Computed values

Mg6As3Bi (space group R-3m, no. 166), +1.5% biaxial strain parallel to (0001); PBEsol; cell volume per atom: 25.0 A^3/atom
Mo4SSe7 (space group Pm, no. 6); r2SCAN+D3(BJ); cell volume per atom: 20.1 A^3/atom
gallium aluminum phosphide (Ga7AlP8) (space group P-4m2, no. 115); MACE-MPA-0 (machine-learned potential); cell volume per atom: 20.9 A^3/atom
magnesium manganese telluride (MgMnTe2) (space group P-4m2, no. 115); PBE; cell volume per atom: 32.6 A^3/atom
Ti3V3GeSi2 (space group P-6, no. 174); PBEsol; cell volume per atom: 14.3 A^3/atom
PbMg5S2Se4 (space group Cm, no. 8); PBEsol; cell volume per atom: 26.6 A^3/atom
TaSi2C3 (space group P3m1); PET-OMat-S (machine-learned potential); cell volume per atom: 11.7 A^3/atom
Pb4GeSeTe4 (space group R3m, no. 160), -1.6% biaxial strain parallel to (0001); PBEsol; cell volume per atom: 30.4 A^3/atom
indium gallium selenide (InGaSe2) (space group R3m, no. 160); PET-OMAD-S+D3(BJ) (machine-learned potential); cell volume per atom: 25.0 A^3/atom
Au-Ag-Ga compound AuAgGa4 (space group Pmn21, no. 31), -0.8% biaxial strain parallel to (010); PET-OMAD-S (machine-learned potential) (remark: doubtful: it relaxed to a cell whose proportions differ from the given one's by over 8%); cell volume per atom: 17.3 A^3/atom
Ti-Co-Ni-Al compound TiCoNi2Al4 (space group Pm, no. 6); WC; cell volume per atom: 14.0 A^3/atom
SnS2 (tin disulfide) (space group I4/m, no. 87); PBE+D3(BJ); cell volume per atom: 26.6 A^3/atom
gallium aluminum arsenide (Ga3AlAs4) (space group P3m1, no. 156); r2SCAN; cell volume per atom: 22.8 A^3/atom
PbBeS2 (space group R-3m); PBEsol; cell volume per atom: 18.1 A^3/atom
MgZnNBr (space group R3m, no. 160), pressurized to 1 GPa; LDA; cell volume per atom: 14.3 A^3/atom
B32 LiIn; WC; cell volume per atom: 19.9 A^3/atom [measured: volume = 19.53 Å³/atom (diffraction)]